Simulation summary

When Cd2HgZn2S5 in R3m is calculated with HSE06, the calculated smallest direct gap is 1.685 eV and the hole mass (harmonic mean over directions) is 0.471 m_e.
We ran vdW-DF on Al2Cd in #225 and found that its volume is 23.4 Å³ per atom.
When CdSnSSe in P-6m2 is calculated with PBEsol+U (remark: without LO-TO splitting), the highest zone-center phonon is 221 cm⁻¹.
We ran sX-LDA on Ga2InScN4 in #166 (under biaxial strain of +2.4% in the (0001) plane) and found that its calculated smallest direct gap is 2.266 eV.
When CuTaHf2 in #123 is calculated with optB88-vdW (remark: doubtful: it includes the strain energy of another functional's geometry), the formation energy is -0.03 eV per atom.
We ran vdW-DF on Al3CuPd2 in #164 and found that its formation energy is -0.59 eV per atom.
When MnCo in #123 is calculated with PBEsol+DMFT, the largest lasting moment of a d shell in the paramagnet is 2.773 μB and the largest instantaneous moment of a d shell is 3.189 μB.
We ran WC on Al3Au2PtTi2Hf in #38 and found that its density of states within about 0.2 eV of the Fermi level is 0.458 states/eV per atom.
When LaYCu2O4 in P-6m2 (2 + 2 superlattice) is calculated with HSE06, the formation energy is -2.50 eV per atom.
We ran PBEsol0 on Ni2As2O7 (nickel diarsenate) in #12 (at a pressure of 15 GPa) and found that its volume is 10.3 Å³ per atom. As measured, Ni2As2O7 (P1) at ambient pressure has a volume of 11.44 Å³/atom (295 K, diffraction).
When half-Heusler IrTiAs (under biaxial strain of -1% in the (001) plane) is calculated with PBEsol, the volume is 16.8 Å³ per atom.
When GaCu2AsSe4 in #121 is calculated with LDA (remark: without LO-TO splitting), the highest zone-center phonon is 237 cm⁻¹.
We ran PBEsol on HSE06 bands with spin–orbit coupling on 4H-SnS2 in P63mc (at 1.5 GPa) and found that its electron mobility at 300 K (mean over directions) is 119.9 cm²/(V s), its electron mobility at 300 K (in the basal plane) is 122.4 cm²/(V s), its electron mobility at 300 K (along c) is 114.9 cm²/(V s), its hole mobility at 300 K (mean over directions) is 13.18 cm²/(V s), its hole mobility at 300 K (in the basal plane) is 3.396 cm²/(V s) and its hole mobility at 300 K (along c) is 32.73 cm²/(V s). In the lab, SnS2 (P-3m1) shows an electron mobility of 18 cm²/(V s) (Hall mobility, n-type) and an electron mobility of 46 cm²/(V s) (single crystal, 298 K, n-type, vapor transport, annealed 500 C in <1 atm sulfur). In the lab, SnS2 (P-3m1) at ambient pressure shows an electron mobility of 50 cm²/(V s) (single crystal).
When Cd2Sn2SeTe3 in #160 is calculated with rVV10, the calculated band gap is 0.00 eV.
When V2HfC3 in #164 is calculated with vdW-DF2 (remark: doubtful: it includes the strain energy of another functional's geometry), the formation energy is -0.57 eV per atom.
We ran LDA on SnSTe in P63mc (-1% uniaxial strain along [1-100]) and found that its density of states within about 0.2 eV of the Fermi level is 0.331 states/eV per atom.
We ran r2SCAN on Hf4ScN4 in #87 and found that its lowest optical phonon at the zone centre (negative if imaginary) is 134.3 cm⁻¹.
We ran r2SCAN on Al2InBN4 in #111 (under biaxial strain of +3% in the (001) plane) and found that its volume is 10.5 Å³ per atom.
We ran r2SCANh on MgTe (magnesium telluride) in #225 (under biaxial strain of +1.5% in the (001) plane) and found that its calculated band gap is 1.25 eV. As measured, unstrained MgTe (zincblende, F-43m) has a band gap of 3.4 eV (direct, low temperature).
We ran PET-MAD-S 1.6 (machine-learned potential) on Y2TeS in R3m and found that its volume is 25.1 Å³ per atom.
When Sc4PAsSb2 in #10 is calculated with r2SCAN, the lattice constant a is 6.841 Å, the lattice constant b is 3.954 Å, the lattice constant c is 6.998 Å, the density is 4.912 g/cm³, the mean distance to the nearest neighbour is 2.764 Å and the β of the conventional cell is 109.0 °.
We ran PET-MAD-S 1.6 (machine-learned potential) on Hf2MgB6 in #191 and found that its lowest optical phonon at the zone centre (negative if imaginary) is 146.2 cm⁻¹.
When In2Co3W in #123 is calculated with SCAN+rVV10, the density of states within about 0.2 eV of the Fermi level is 0.808 states/eV per atom.
When Zn4SeS3 in #215 is calculated with PBEsol, the volume is 20.0 Å³ per atom.